DFT results

According to DFT-PBEsol, Cu₂NiSn [Pmmn] (+3% biaxial strain in the (001) plane) has a D(E) averaged from about 0.2 eV below to about 0.2 eV above EF of 0.432 states/eV per atom, an elastic strain energy of 14.54 meV atom⁻¹ and an avg. in-plane stress (+ = tension) of 5.398 GPa.
At the DFT-r2SCAN level, Mo₃ReS₄Se₄ [P6̄m2] shows a D(E) averaged from about 0.4 eV below to about 0.4 eV above EF of 0.185 states/eV per atom, a spin polarization P close to the Fermi level of 45.44 % and a highest spin magnetic moment among all atomic sites of 0.742 μB.
At the DFT-PBEsol level, KFeF3 [P4/mmm] (at 1.5 GPa) shows a magnetization M of 0.00 μB per atom.
According to DFT-PBE, ordered MgSe₀.₄Te₀.₆ [C2/m] (+3.38% shear strain between [100] and [010]) has a lowest zone-center optical phonon frequency (negative if imaginary) of 42.66 cm-1.
According to DFT-PBE, InAl₂ [P3̄m1] has a D(E) averaged from about 0.2 eV below to about 0.2 eV above EF of 0.428 states/eV per atom, a mean Fermi speed of 13.61 10⁵ m/s, a G_Hill of 6.15 GPa, an isotropic Young's modulus in the Voigt–Reuss–Hill (VRH) scheme of 17.75 GPa, a C11 of 77.52 GPa and a C12 of 47.17 GPa.
According to DFT-PBE, Li2InAl [Fm-3m] (on the lattice of Li2AgAl) has a G_Hill of 31.27 GPa, an isotropic Young's modulus in the Voigt–Reuss–Hill (VRH) scheme of 80.39 GPa, a C11 of 75.11 GPa, a C12 of 56.14 GPa, a C44 of 65.44 GPa and a VRH Poisson's ratio of 0.285.
According to DFT-PBEsol, ordered Hf₀.₈Zr₀.₂C [R3̄m] (-0.75% biaxial strain in the (0001) plane) has a D(E) averaged from about 0.2 eV below to about 0.2 eV above EF of 0.145 states/eV per atom, an elastic strain energy of 2.429 meV atom⁻¹ and an avg. in-plane stress (+ = tension) of -4.141 GPa.
At the PBE+U level, BiCrO2F2 [C2/c] shows a magnetization M of 0.00 μB per atom.
At the DFT-PBEsol level, Hf₃O [P312] shows an E_form of -1.45 eV atom⁻¹.
At the DFT-PBEsol level, SrFeNO₂ [P4/mmm] (at 7.5 GPa) shows a computed electronic band gap of 0.00 eV.
At the DFT-PBE level, BiNiO₃ [R3c] (no spin) shows a lattice parameter a of 5.499 Å, a crystal density of 8.966 g/cm3 and an average nearest-neighbor distance ⟨dNN⟩ of 2.044 Å.
According to PBE+D3(BJ), ordered W₀.₂₅Mo₀.₇₅S₂ [P6̄m2] has a compression modulus of 62 GPa.
At the DFT-PBEsol level, Ca₆ZrO₈ [Fm3̄m] (remark: doubtful) shows a hole conductivity effective mass (directional harmonic mean) of 1.380 m0.
At the PET-OMat-S (machine-learned potential) level, GaAl₂Sb₃ [P3m1] shows a G_Hill of 28.86 GPa, an isotropic Young's modulus in the Voigt–Reuss–Hill (VRH) scheme of 72.22 GPa, a C11 of 91.92 GPa, a C12 of 29.37 GPa, a C13 of 23.85 GPa and a C33 of 97.44 GPa.
At the DFT-r2SCAN level, RuCoNi [I4mm] (remark: doubtful: it includes the strain energy of another functional's geometry) shows an E_form of 0.19 eV atom⁻¹.
According to rev-vdW-DF2, Pb₃C₂Ge [P6₃mc] has a crystal density of 8.584 g/cm3, an average nearest-neighbor distance ⟨dNN⟩ of 2.395 Å, a lattice parameter a of 3.953 Å, a unit-cell edge length c of 20.53 Å and an avg. 1NN shell distance (Pb site) of 2.370 Å.
According to DFT-PBE, ScN [Fm-3m] (on the lattice of InN) has an average nearest-neighbor distance ⟨dNN⟩ of 2.354 Å and an average Sc-site bond length (6 nearest neighbors) of 2.354 Å.
At the DFT-PBE level, NiMn₂SnO₆ [R3] (+3% biaxial strain in the (0001) plane, other dimensions held) shows a magnetization M of 0.60 μB per atom.
According to DFT-PBEsol, fluorite-type NiSi₂ has a lowest zone-center optical phonon frequency (negative if imaginary) of 310.4 cm-1.
At the DFT-PBE level, CsCl-type ZrOs shows a crystal density of 13.22 g/cm3, an average nearest-neighbor distance ⟨dNN⟩ of 2.842 Å, a lattice parameter a of 3.282 Å and an average Zr-site bond length (8 nearest neighbors) of 2.842 Å. When it is measured, a = 3.263 Å (diffraction).
At the DFT-PBEsol level, a 2D form of Sb₂SeTe₂ (+1% uniaxial strain along a shortest lattice vector, other dimensions held) shows an elastic strain energy of 0.591 meV atom⁻¹ and an in-plane uniaxial stress (+ tensile, − compressive) of 0.649 N/m.
At the DFT-PBEsol level, RbCaInP₂ [P4̄m2] shows an E_form of -0.53 eV atom⁻¹.
According to HSE06@PBE, a sheet of MgSnS2 has a computed minimum direct energy gap of 2.483 eV.
According to DFT-r2SCAN, Cs₂Rb₂Fe₃O₅ [P1̄] has a computed Eg sampled on the k-grid (possibly larger than the full-zone gap, set to 0 when less than 0.1 eV) of 0.31 eV.